Simulation summary

ordered KBa0.5Sr0.5I3 [R3] by r2SCAN+D4 → theoretical E_gap 4.75 eV
KPH2 [Imm2] by SOGGA → theoretical minimum direct band gap 2.071 eV
CdY2Ag [Fm-3m] by r2SCAN → average DOS within approximately ±0.2 eV of the Fermi level 0.738 states/eV per atom, average v_F 4.480 10⁵ m/s, G_H 28.50 GPa, Young's modulus E in the Hill approximation 74.83 GPa, C11 90.52 GPa, C12 54.79 GPa
RbK4AuBi2 [R-3m] by r2SCAN (remark: without LO-TO splitting) → highest phonon wavenumber at q = 0 (without LO–TO splitting) 143 1/cm
ordered InSe0.75S0.25 [R3m] by LDA → lowest ω_opt(Γ) (< 0 if imaginary) 19.91 1/cm
Sc2RuIn [P4/mmm] by PBEsol → resistivity–mean free path product in the basal plane 21.35 10⁻¹⁶ Ω m², ρλ product along [001] 11.60 10⁻¹⁶ Ω m²
chalcopyrite AgGaS2 by PBEsol+SOC → lowest ω_opt(Γ) (< 0 if imaginary) 35.03 1/cm
ScBiS2 [C2/c], -1.6% axial strain in the [010] direction by MACE-MPA-0 (machine-learned potential) (remark: without LO-TO splitting) → highest phonon wavenumber at q = 0 (without LO–TO splitting) 329 1/cm
ordered Cd0.625Hg0.125Zn0.25S [P3m1], in the Cd5HgZn2Se8 lattice by GLLB-SC → theoretical minimum direct band gap 1.440 eV
Ir2B [Pnnm] by r2SCAN → V/N 12.4 Å³/atom
post-perovskite MgGeO3, (010)-plane biaxial strain: -2% by HSE06 → theoretical E_gap 5.12 eV; vs measured: unstrained MgGeO3 (Pbca): optical gap 5.68 eV (polycrystal, 295 K, diffuse reflectance)
TiO2 [Ibam] by MACE-MPA-0 (machine-learned potential) → V/N 20.3 Å³/atom; vs measured: TiO2 (P42/mnm): volume 10.41 Å³/atom (diffraction)
BaZn2Si [R-3m] by PBEsol → C13 28.88 GPa, C33 65.84 GPa, C44 25.34 GPa, Drude plasma energy ħω_p averaged over directions 4.790 eV, free-carrier plasma energy in the ab plane 5.013 eV, free-carrier plasma energy in the c direction 4.310 eV
hexagonal LiIO3, (0001)-plane biaxial strain: +0.8% by HSE06 → theoretical E_gap 5.13 eV; vs measured: unstrained LiIO3 (P63): band gap 4.37 eV (298 K)
Cd3SnTe4 [R-3m] by HSEsol → theoretical E_gap 0.00 eV
Cd2SnS2Se [P3m1] by r2SCAN → G_H 29.07 GPa, Young's modulus E in the Hill approximation 76.54 GPa, C11 108.2 GPa, C12 51.49 GPa, C13 51.03 GPa, C33 102.4 GPa
W2Nb [Cmcm] by r2SCAN → longest Nb bond length in the first coordination shell 2.816 Å
BaRhIrSn2 [I-4m2] by PBEsol → ρ(300 K) 28.9 μΩ cm
Na2TiSe3 [Imm2] by r2SCAN (remark: doubtful) → m_h* (harmonic average over directions) 1.097 m_e
AgCuHgGeS4 [I-4] by PET-OMat-S (machine-learned potential) → C44 29.35 GPa, polycrystalline Poisson's ratio ν (Hill average) 0.341, longitudinal sound speed in the polycrystalline material 4.063 km s⁻¹, polycrystalline transverse sound velocity 1.996 km s⁻¹, Debye characteristic temperature from elastic data 238.1 K
RuPSe [P2_1/c], (001)-plane biaxial strain: +0.75% by HSE06 → theoretical minimum direct band gap 1.595 eV, energy relative to the unstrained structure 2.376 meV/atom, average in-plane stress (tensile positive) 3.131 GPa
Cu2MoBr6 [R-3] by rVV10 (remark: doubtful; without LO-TO splitting) → highest phonon wavenumber at q = 0 (without LO–TO splitting) 208 1/cm
Pd2PtSn4 [C2/m] by HSE06 → average DOS within approximately ±0.4 eV of the Fermi level 0.298 states/eV per atom, mixing energy relative to Pd3Sn4 and Pt3Sn4 in the C2/m structure -22.97 meV/atom
HfSn2PtS8 [C2/m], -1.5% biaxial strain in the (100) plane by HSE06 → V/N 22.3 Å³/atom